How well do first-principles methods describe hexagonal Na3Bi (P63/mmc)?

Lattice constant a
- calculated, PBEsol: 5.409 Å
- calculated, PBE: 5.472 Å
- calculated, r²SCAN: 6.951 Å
- experiment: 5.448 Å (Na3As type)

Formation energy
- calculated, MACE-MPA-0 (machine-learned potential): -0.385 eV/atom
- calculated, r²SCAN+rVV10: -0.495 eV/atom
- calculated, r²SCAN: -0.51 eV/atom
- calculated, PBE: -0.386 eV/atom
- calculated, PBEsol: -0.382 eV/atom
- calculated, PET-MAD-S 1.6 (machine-learned potential): -0.408 eV/atom
- calculated, SevenNet-l3i5 (machine-learned potential): -0.396 eV/atom
- calculated, HSE06: -0.456 eV/atom
- calculated, PET-OMat-S (machine-learned potential): -0.37 eV/atom
- calculated, PET-OMAD-S (machine-learned potential): -0.386 eV/atom
- calculated, the RPA on formation and cohesion (on PBEsol's orbitals): -0.49 eV/atom
- calculated, LDA: -0.432 eV/atom
- experiment: -180 kJ/mol, or -0.46 eV/atom (formation enthalpy, powder, experimental enthalpy quoted from thermochemical tables)

Lattice constant c
- calculated, PBEsol: 9.624 Å
- calculated, PBE: 9.732 Å
- calculated, r²SCAN: 5.601 Å
- experiment: 9.655 Å (Na3As type)

Density
- calculated, r²SCAN: 3.775 g/cm³
- calculated, HSE06: 3.75 g/cm³
- calculated, PBE: 3.64 g/cm³
- calculated, PBEsol: 3.786 g/cm³
- calculated, r²SCAN+rVV10: 3.81 g/cm³
- experiment: 3.7 g/cm³